Calculated properties

Calculations on Be1 Ga2 O4 (space group P21/m) (biaxially strained by +3.6% in the (001) plane) with HSE06@PBE yield a calculated smallest direct gap of 4.164 eV.
Calculations on Ge1 O4 Sn1 (space group Cmmm) with GW (G0W0 from PBE) yield a calculated smallest direct gap of 2.662 eV.
With PBEsol, we obtain for NaCl-type cuprous chloride a mean atomic volume of 16 Å3/atom. Experimentally, CuCl (P63mc) has a volume of 21.25 Å³/atom (diffraction).
Calculations on Cs4 Pb1 Se6 Sn1 (space group Cm) with LDA yield an electron band mass of 0.39 m_0.
Calculations on Hf1 Mo1 N2 (space group P-3m1) with r2SCAN+rVV10 (remark: doubtful) yield a mean density of states in a window of roughly ±0.2 eV centred on EF of 0.244 states/eV per atom.
Calculations on Br2 K1 P1 Sn1 (space group P-6m2) with PW91 yield a min. optical phonon freq. at Γ (imag. as negative) of -221.8 1/cm.
Calculations on rutile (titania) (biaxially strained by +0.75% in the (100) plane) with rigid-ion Morse (force field) yield an elastic strain energy of 1.492 meV atom⁻¹ and an average in-plane stress (tensile positive) of 3.034 GPa.
With LDA+SOC, we obtain for Si1 V1 (space group Cmmm) (in the TiSi lattice) a calculated bandgap energy of 0.0 eV.
With HSE06@PBE, we obtain for Al3 In1 O6 (space group R3) a calculated bandgap energy of 5.4 eV.
With vdW-DF-cx, we obtain for HZO (HfZrO4) (space group Pmmn) (biaxially strained by -1% in the (001) plane) (remark: doubtful) a harmonic average of the effective mass of holes over crystal directions of 1.191 m_0.
With PBE, we obtain for Ag1 Li1 Ni1 Te2 (space group C2/m) (remark: doubtful: it includes the strain energy of another functional's geometry) an E_f of -0.1 eV/atom.
With PBE, we obtain for Mn3AlC (space group Pm-3m) (-2.4% uniaxial strain along [110]) a mean density of states in a window of roughly ±0.2 eV centred on EF of 0.760 states/eV per atom, a degree of spin polarisation around EF of -41.92 %, a highest spin magnetic moment among all atomic sites of 1.340 Bohr magnetons, an elastic strain energy of 6.429 meV atom⁻¹ and a longitudinal stress in uniaxial tension (+) or compression (−) of -7.834 GPa. Experimentally, unstrained Mn3AlC (perovskite type, Pm-3m) has an ordered moment of 1.25 μB (for Mn).
Calculations on Bi1 Sb1 Se1 Te2 (space group R3m) with LDA yield a min. optical phonon freq. at Γ (imag. as negative) of 46.43 1/cm.
With LDA, we obtain for B2 cesium hydride (+2.25% shear, axes [110] and [001]) (remark: doubtful) a harmonic average of the effective mass of holes over crystal directions of 0.349 m_0.
Calculations on MnS2 (space group R-3m) with rev-vdW-DF2 yield an E_f of -0.7 eV/atom. In experiments on MnS2 (Pa-3), the formation enthalpy is -53.5 kcal/mol (298 K).
Calculations on Ca3 Co1 O6 V1 (space group C2/c) with r²SCAN yield a magnetization M of 0.4 μ_B/atom.
Calculations on Al2 As1 Ga1 N2 (space group P3m1) with PBEsol yield a mean density of states in a window of roughly ±0.2 eV centred on EF of 0.193 states/eV per atom.
Calculations on Ag1 O1 Rb1 (space group I4/mmm) with PBEsol yield an electron band mass of 0.49 m_0.
Calculations on Sr2RuSnO6 (space group P4/mmm) with PBEsol (remark: not the ground state) yield a mean density of states in a window of roughly ±0.2 eV centred on EF of 0.370 states/eV per atom and a highest spin magnetic moment among all atomic sites of 1.073 Bohr magnetons.
Calculations on H6 Na2 Pt1 (space group Fm-3m) (biaxially strained by +1% in the (001) plane) with LDA (VWN) yield a calculated bandgap energy of 3.2 eV.
With PET-OMAD-S (machine-learned potential), we obtain for Cu1 In1 O8 W2 (space group C2/c) (biaxially strained by -2.4% in the (100) plane) a mean atomic volume of 11 Å3/atom. Experiment gives unstrained Cu1 In1 O8 W2 (C2/c) a volume of 11.68 Å³/atom (diffraction).
Calculations on Al1 As1 Ga3 P3 (space group Cm) (biaxially strained by +3% in the (001) plane) with PBE yield a harmonic average of the effective mass of holes over crystal directions of 0.176 m_0, an elastic strain energy of 16.16 meV atom⁻¹ and an average in-plane stress (tensile positive) of 3.960 GPa.
With r²SCAN, we obtain for Co1 Ni1 Si1 (space group F-43m) a magnetization M of 0.7 μ_B/atom.
With rVV10, we obtain for Co2 Ge1 Pd1 Si2 (space group P4mm) (at 4 GPa) a magnetization M of 0.1 μ_B/atom.